First-principles data

crystal  symmetry  functional  volume [Å³/atom]  experimental value
LiAsSe2  C2/m, monoclinic  PET-OMAD-S (machine-learned potential)  21  LiAsSe2 (Cc): volume 21.74 Å³/atom (100 K, diffraction)
Hf3SnGe2Si2O16  P1  MACE-MPA-0 (machine-learned potential)  20  -
Li5PCl2  P2/m, monoclinic  MACE-MPA-0 (machine-learned potential)  18  -
Na3AgI4  P-43m, cubic  GGA-PBEsol  41  -
B20 ruthenium monosilicide  -  PET-OMat-S (machine-learned potential)  13  -
B2 LaMg  Pm-3m  r²SCAN  32  volume 31.05 Å³/atom (diffraction)
BaPb3Ti4O12  I4mm  GGA-PBE  14  -
Mn3FeTe4  P-3m1, trigonal  GGA-PBEsol  20  -